{"compound": "SnInAu2Sb2", "space_group": "R3m, No. 160", "method": "DFT-PBE", "V/N [A^3/atom]": 26.3}
{"compound": "TaOBr3", "space_group": "C2/m", "method": "r2SCAN+D3(BJ)", "V/N [A^3/atom]": 24.7}
{"compound": "TaSnS4", "space_group": "P2/m", "method": "PBE+D3(BJ)", "V/N [A^3/atom]": 21.3}
{"compound": "Nb2ZrHfO8", "space_group": "Amm2, No. 38", "system": "+2% isotropic strain within the (001) plane", "method": "PET-MAD-S 1.6 (machine-learned potential)", "V/N [A^3/atom]": 11.1}
{"compound": "TiCaO2Se", "space_group": "P4/mmm, No. 123", "method": "MACE-MPA-0 (machine-learned potential)", "V/N [A^3/atom]": 16.0}
{"compound": "rocksalt CsI", "method": "PET-MAD-S 1.6+D3(BJ) (machine-learned potential)", "V/N [A^3/atom]": 56.7, "expt.": "CsI (Pm-3m): volume 47.62 Å³/atom (diffraction)"}
{"compound": "zinc-blende SiGe", "space_group": "F-43m", "system": "+2.4% biaxial strain in the (110) plane", "method": "GFN1-xTB (tight binding)", "V/N [A^3/atom]": 23.9}
{"compound": "LiGe3O4", "space_group": "Cmmm, No. 65", "system": "at 20 GPa", "method": "MACE-MPA-0 (machine-learned potential)", "V/N [A^3/atom]": 10.8}
{"compound": "BiGa2Se4", "space_group": "P4/nnc, No. 126", "method": "SevenNet-l3i5 (machine-learned potential)", "V/N [A^3/atom]": 29.0}
{"compound": "In2BAlN4", "space_group": "I-4, No. 82", "system": "-1% isotropic strain within the (001) plane", "method": "DFT (r2SCAN)", "V/N [A^3/atom]": 11.1}
{"compound": "PdSn", "space_group": "R-3m", "method": "PET-OMat-S (machine-learned potential)", "V/N [A^3/atom]": 19.6, "expt.": "PdSn (Pnma): volume 18.74 Å³/atom (diffraction)"}
{"compound": "InCuGeS4", "space_group": "I-4, No. 82", "system": "+1.2% isotropic strain within the (001) plane", "method": "DFT (LDA)", "V/N [A^3/atom]": 21.1}
{"compound": "S", "space_group": "P3221, No. 154", "method": "rev-vdW-DF2", "V/N [A^3/atom]": 23.4, "expt.": "S (Fddd): volume 26.15 Å³/atom (293 K, diffraction)"}
{"compound": "NbGe3O8", "space_group": "R-3m", "system": "at 2.5 GPa", "method": "DFT-PBEsol", "V/N [A^3/atom]": 9.4}
{"compound": "Al5V", "space_group": "R-3c, No. 167", "system": "-1% isotropic strain within the (0001) plane", "method": "DFT-PBE", "V/N [A^3/atom]": 15.1}
{"compound": "NbSrO3", "space_group": "Imma, No. 74", "system": "at 5 GPa", "method": "PET-OMat-S (machine-learned potential)", "V/N [A^3/atom]": 13.2, "expt.": "NbSrO3 (Pnma) at ambient pressure: volume 13.07 Å³/atom (diffraction)"}
{"compound": "tetragonal Fe2As", "system": "+0.75% isotropic strain within the (001) plane", "method": "DFT-PBE", "V/N [A^3/atom]": 13.1, "expt.": "unstrained Fe2As (P4/nmm): volume 13.10 Å³/atom (diffraction)"}
{"compound": "InYN2", "space_group": "R-3m, No. 166", "method": "DFT (LDA)", "V/N [A^3/atom]": 13.0}
{"compound": "MnCdSe2", "space_group": "R3m, No. 160", "method": "DFT-PBE", "remark": "not the ground state", "V/N [A^3/atom]": 27.7}
{"compound": "chalcopyrite InCuS2", "space_group": "I-42d, No. 122", "system": "-1% isotropic strain within the (100) plane", "method": "PET-OMat-S (machine-learned potential)", "V/N [A^3/atom]": 21.6, "expt.": "unstrained InCuS2 (I-42d): volume 21.22 Å³/atom (diffraction)"}
{"compound": "CrMoB8", "space_group": "C2/m", "method": "PET-OMat-S (machine-learned potential)", "V/N [A^3/atom]": 8.0}
{"compound": "CuAgNi2", "space_group": "Fm-3m, No. 225", "method": "DFT-PBEsol", "V/N [A^3/atom]": 12.2}
{"compound": "GeSi3", "space_group": "P-4m2, No. 115", "system": "+1.5% isotropic strain within the (100) plane", "method": "DFT-PBE", "V/N [A^3/atom]": 21.8}
{"compound": "Pb2SeSO6", "space_group": "Pm, No. 6", "method": "DFT-PBEsol", "V/N [A^3/atom]": 15.0}
{"compound": "ZrReSi", "space_group": "P-62m", "system": "at 3 GPa", "method": "PET-MAD-S 1.6 (machine-learned potential)", "V/N [A^3/atom]": 15.8}
{"compound": "Hf4CN3", "space_group": "Pm-3m, No. 221", "method": "DFT-PBEsol", "V/N [A^3/atom]": 11.5}
{"compound": "dyscrasite (Ag3Sb)", "space_group": "Pmm2, No. 25", "system": "[100] axis strained uniaxially by -1.6%", "method": "DFT-PBEsol", "V/N [A^3/atom]": 18.7, "expt.": "unstrained Ag3Sb (Pmm2): volume 18.93 Å³/atom (diffraction)"}
{"compound": "CrFeCN", "space_group": "P3m1", "method": "DFT-PBE", "V/N [A^3/atom]": 9.7}
{"compound": "MoWSSe3", "space_group": "P3m1, No. 156", "method": "GFN1-xTB (tight binding)", "remark": "doubtful: it relaxed to a cell whose proportions differ from the given one's by over 8%", "V/N [A^3/atom]": 18.7}
{"compound": "Mo4S5Se3", "space_group": "Cm", "method": "PBE+D3(BJ)", "V/N [A^3/atom]": 18.2}
{"compound": "Ni-diopside (NiCaSi2O6)", "method": "PET-OMat-S (machine-learned potential)", "V/N [A^3/atom]": 11.3, "expt.": "volume 10.89 Å³/atom (diffraction)"}
{"compound": "Ge2SbGaS5", "space_group": "P3m1", "method": "rev-vdW-DF2", "V/N [A^3/atom]": 20.8}